{"compound": "triclinic Pb6SnPTe6", "space_group": "P1", "system": "two widely spaced dopants", "method": "rev-vdW-DF2", "remark": "doubtful: it includes the strain energy of another functional's geometry", "defect–defect interaction energy (negative if attractive) [eV]": 0.175}
{"compound": "cubic chromium carbide (Cr23C6)", "space_group": "Fm-3m", "system": "Rh incorporated on the Cr sublattice (3-fold site), substituted fraction x = 1/23", "method": "DFT (PBEsol)", "density of states within about 0.4 eV of the Fermi energy [states/eV per atom]": 0.881}
{"compound": "tetragonal Cs2Cd2AsBi", "space_group": "P4mm", "system": "neutral missing As atom, 24-site supercell", "method": "SG4", "density of states within about 0.4 eV of the Fermi energy [states/eV per atom]": 0.181}
{"compound": "VHf3NbC5", "space_group": "Imm2", "system": "(010) surface, 6.7 Å film", "method": "rev-vdW-DF2", "remark": "doubtful: it includes the strain energy of another functional's geometry", "surface energy γ [J m⁻²]": 1.96}
{"compound": "tetragonal intermetallic Sc9HfAl2", "space_group": "P4/mmm", "system": "neutral Sc-on-Al antisite, 24-atom simulation cell, with respect to the elemental phases", "method": "r2SCAN-L", "remark": "doubtful: it includes the strain energy of another functional's geometry", "E_form [eV]": 1.52}
{"compound": "triclinic Sn2GeSi9", "space_group": "P1", "system": "neutral Ge-on-Si antisite (site 6 of 9), 24-atom simulation cell, with respect to the elemental phases", "method": "hybrid DFT (HSE06)", "remark": "doubtful: it includes the strain energy of another functional's geometry", "E_form [eV]": -0.02}
{"compound": "scheelite-type LiBiF4(1 0 1) slab", "system": "slab thickness = 14.3 Å", "method": "DFT (PBEsol)", "computed smallest direct gap [eV]": 4.902}
{"compound": "Ir2CuO6", "space_group": "P42/mnm", "system": "(100) surface, 6.7 Å film", "method": "SOGGA", "remark": "doubtful: it includes the strain energy of another functional's geometry", "surface energy γ [J m⁻²]": 1.69}
{"compound": "CuAlSe2", "space_group": "P42/m", "system": "(101) surface, 12.5 Å film", "method": "DFT (PBEsol)", "computed electronic band gap [eV]": 1.90, "measured": "bulk CuAlSe2 (I-42d): band gap = 2.67 eV (295 K)"}
{"compound": "VPd6Sb", "space_group": "P4/mmm", "system": "neutral Sb-on-V antisite, 32-atom cell", "method": "PBEsol+DMFT", "maximum long-time d-shell magnetic moment in the paramagnetic phase [μB]": 2.228, "max. instantaneous d moment [μB]": 2.685}
{"compound": "hexagonal titanium vanadium indium carbide (TiVInC)", "space_group": "P6_3mc", "method": "DFT (r2SCAN)", "volume per atom [A^3/atom]": 14.1}
{"compound": "tetragonal Y2Sc2Cu4O4Te3Se", "space_group": "I4mm", "method": "DFT (PBEsol)", "CBM effective mass [m₀]": 1.20}
{"compound": "monoclinic cobalt nickel platinum boride (Co2NiPtB4)", "space_group": "Cm", "method": "hybrid DFT (HSE06)", "density of states within about 0.4 eV of the Fermi energy [states/eV per atom]": 0.267}
{"compound": "tetragonal LaCo2BP", "space_group": "I4mm", "system": "Y incorporated on the La sublattice, substituted fraction x = 1/5", "method": "DFT (r2SCAN)", "substitution energy E_sub [eV]": 0.08}
{"compound": "CoPt2", "space_group": "I4/mmm", "method": "vdW-DF-cx", "computed electronic band gap [eV]": 0.00}
{"compound": "cubic intermetallic HfTiMoNi(1 1 0) slab", "space_group": "F-43m", "system": "slab thickness = 8.8 Å", "method": "hybrid DFT (HSE06)", "density of states within about 0.2 eV of the Fermi energy [states/eV per atom]": 0.528}